DFT results

Ti₂CS (P6₃/mmc, no. 194), (0001) biaxial strain, ε = +2%
functional: PBEsol
resistivity at 300 K: 17.7 μΩ cm
experimental value: unstrained Ti2CS (211 MAX phase, P63/mmc): resistivity = 52 μΩ cm (300 K)

cubic Laves phase lanthanum dialuminide
functional: PBEsol
resistivity at 300 K: 51.0 μΩ cm

anti-NiAs-type niobium(III) nitride, (0001) biaxial strain, ε = +2%
functional: r2SCAN
resistivity at 300 K: 18.9 μΩ cm
experimental value: unstrained NbN (fcc, Fm-3m): resistivity = 78 μΩ cm

NbMoN2 (Imm2)
functional: PBEsol
resistivity at 300 K: 18.8 μΩ cm

BaZn (Pm-3m)
functional: PBEsol
remark: doubtful
resistivity at 300 K: 24.2 μΩ cm

AlB2-type magnesium diboride (P6/mmm, no. 191)
functional: PBEsol
remark: doubtful
resistivity at 300 K: 5.9 μΩ cm
experimental value: resistivity = 16 μΩ cm (single crystal, 270 K, approximate)

intermetallic Hf₂Pd (I4/mmm, no. 139)
functional: PBEsol
resistivity at 300 K: 15.5 μΩ cm

ordered Hf₀.₅Ti₀.₅N (P4/nmm, no. 129), superlattice period 2 + 2
functional: PBEsol
resistivity at 300 K: 24.3 μΩ cm

hcp Zn (P63/mmc), at 15 GPa
functional: r2SCAN
resistivity at 300 K: 3.4 μΩ cm
experimental value: Zn (hexagonal, P63/mmc) at ambient pressure: resistivity = 6 μΩ cm (298 K)

HfZrN2 (P4/mmm), on the lattice of HfZrC2
functional: PBEsol
resistivity at 300 K: 15.9 μΩ cm

hexagonal niobium diboride, under 6 GPa
functional: r2SCAN
resistivity at 300 K: 8.8 μΩ cm
experimental value: NbB2 (P6/mmm) at ambient pressure: resistivity = 32 μΩ cm (300 K)

rock-salt yttrium monoarsenide
functional: r2SCAN
remark: doubtful
resistivity at 300 K: 34.7 μΩ cm

NbSiAs (P4/nmm, no. 129)
functional: PBEsol
remark: doubtful
resistivity at 300 K: 38.9 μΩ cm
experimental value: resistivity = 410 μΩ cm (300 K)

tantalum niobium silicide TaNbSi (P3m1, no. 156)
functional: PBEsol
resistivity at 300 K: 23.3 μΩ cm

CaF2-type nickel disilicide, under 2 GPa
functional: r2SCAN
resistivity at 300 K: 11.4 μΩ cm
experimental value: NiSi2 (Fm-3m) at ambient pressure: resistivity = 50 μΩ cm (295 K)

sodium aluminum germanide NaAlGe (P4/nmm, no. 129)
functional: PBEsol
remark: doubtful
resistivity at 300 K: 122.8 μΩ cm
experimental value: resistivity = 300 μΩ cm (anti-PbFCl type, tetragonal, single crystal, in the basal plane, 300 K, four-terminal resistivity)